rock-salt mercury telluride (#225) by DFT (LDA) → electronic density of states at the Fermi level N(E_F) 0.529 states/eV per atom, Fermi-surface average of v_F 9.231 10⁵ m/s
chalcopyrite silver indium selenide by DFT (LDA) (remark: without LO-TO splitting) → highest-frequency Γ mode without LO–TO splitting 214 cm-1 [measured: highest zone-centre phonon 219 cm⁻¹ (single crystal, polarised far-infrared reflectivity at room temperature)]
AgF (Pm-3m), -2% biaxial strain in the (001) plane by DFT (LDA) → frequency of the lowest Γ-point optical mode (negative values denote imaginary frequencies) 186.7 cm-1
Na3LiNb4O12 (#5), (001)-plane biaxial strain: +1.5%, cell clamped out of plane by HSE06@PBE → computed energy gap 5.64 eV
HfSi2N4 (#74), at the lattice parameters of GeSi2N4 by GFN1-xTB (tight binding) → computed minimum direct band gap 0.725 eV
Hg3S2Te (#5), P1-type order, 27% pairs of dissimilar atoms by DFT (LDA) → mean atomic volume 23.8 Å^3/atom
Pb6SeTe5 (P-3m1), +1% uniaxial strain along [11-20] by DFT-PBEsol (remark: doubtful) → harmonic average of the effective mass of holes over crystal directions 0.103 m₀
Sr2LaNbO6 (#123) by DFT-PBEsol → density ρ 5.292 g cm⁻³, average nearest-neighbor distance ⟨d_NN⟩ 2.240 Å, lattice parameter a 4.288 Å, unit-cell edge length c 8.585 Å, La-site bond length averaged over the 6 nearest neighbours 2.230 Å
Ge2BiSbTe5 (#160) by DFT (LDA) → formation energy per atom -0.10 eV atom⁻¹
MnFePtNi9 (P4mm), -1.6% biaxial strain in the (110) plane by DFT-PBEsol → net magnetic moment μ 0.98 μ_B/atom
scandium aluminate (ScAlO3) (#12), biaxial ε_∥ = +1.6%, (001) plane by DFT-r2SCAN → computed energy gap 4.80 eV
MgY2NiCd (Cmmm) by DFT (LDA) → density of states N(E) averaged over approximately E_F ± 0.2 eV 0.833 states/eV per atom
cubic LaAlO3 (Pm-3m), -3% uniaxial strain along [110] by DFT-HSE06 → computed energy gap 4.51 eV [measured: unstrained LaAlO3 (R-3c): band gap 5.6 eV (single crystal, optical measurement)]
L10 PtNi (#123) by MEAM (force field) → frequency of the lowest Γ-point optical mode (negative values denote imaginary frequencies) 184.1 cm-1
SiTiN2F2 (#65), at the lattice parameters of SiGeN2F2 by PBE+D3(BJ) (remark: doubtful) → density of states N(E) averaged over approximately E_F ± 0.2 eV 0.262 states/eV per atom, maximum local spin moment 0.297 μB
Cs2K4Mn2O7 (#7) by DFT-r2SCAN → maximum local spin moment 2.610 μB